bcc Fe (Im-3m), (110) surface, 22.0 Å film | DFT-PBE | density of states within about 0.2 eV of the Fermi energy: 1.036 states/eV per atom | spin polarization ratio near the Fermi energy: 28.16 % | largest local spin magnetic moment μ_spin: 2.549 μB
(100) SrAg₂As₂ surface (P4/nmm), 8.8 Å film | DFT (LDA) | density of states within about 0.2 eV of the Fermi energy: 0.440 states/eV per atom
FeB-type TiSi (Pnma), (100) surface, 9.8 Å film | PW91 | density of states within about 0.2 eV of the Fermi energy: 0.570 states/eV per atom
(10-10) platinum ditelluride surface (P-3m1), 7.0 Å film | DFT-PBEsol | density of states within about 0.2 eV of the Fermi energy: 0.197 states/eV per atom
(110) tetragonal strontium disilicide surface, 4.7 Å film | DFT-PBE | density of states within about 0.2 eV of the Fermi energy: 0.356 states/eV per atom
KEuAu2Al2 (Cm), (010) surface, 4.9 Å film | DFT-PBE (remark: doubtful) | density of states within about 0.2 eV of the Fermi energy: 0.754 states/eV per atom | spin polarization ratio near the Fermi energy: 33.85 %
MnP-type platinum monogermanide | DFT-PBE | density of states within about 0.2 eV of the Fermi energy: 0.269 states/eV per atom
RuNi (R-3m), (10-10) surface, 3.7 Å film | DFT-r2SCAN | density of states within about 0.2 eV of the Fermi energy: 1.877 states/eV per atom
(101) CsMn₂P₂ surface (I4/mmm), 7.4 Å film | DFT-PBE | density of states within about 0.2 eV of the Fermi energy: 0.438 states/eV per atom | spin polarization ratio near the Fermi energy: -52.07 % | largest local spin magnetic moment μ_spin: 2.917 μB
(010) η2-AlCu surface (C2/m), 6.0 Å film | DFT (LDA) (remark: doubtful) | density of states within about 0.2 eV of the Fermi energy: 0.342 states/eV per atom
cobalt metal (Fm-3m) | DFT-PBE | density of states within about 0.2 eV of the Fermi energy: 1.181 states/eV per atom | Fermi velocity averaged over the Fermi surface: 3.718 10⁵ m/s | spin polarization ratio near the Fermi energy: -73.50 % | largest local spin magnetic moment μ_spin: 1.745 μB; vs experimental value: Co (cubic close-packed (fcc), nanocrystalline, Fm-3m): ordered moment = 1.8 μB (film, 21.6 nm, for Co, 300 K, SQUID magnetometry)
(010) CaZrCo₄Si₄ surface (C2/m), 7.6 Å film | PW91 | density of states within about 0.2 eV of the Fermi energy: 0.686 states/eV per atom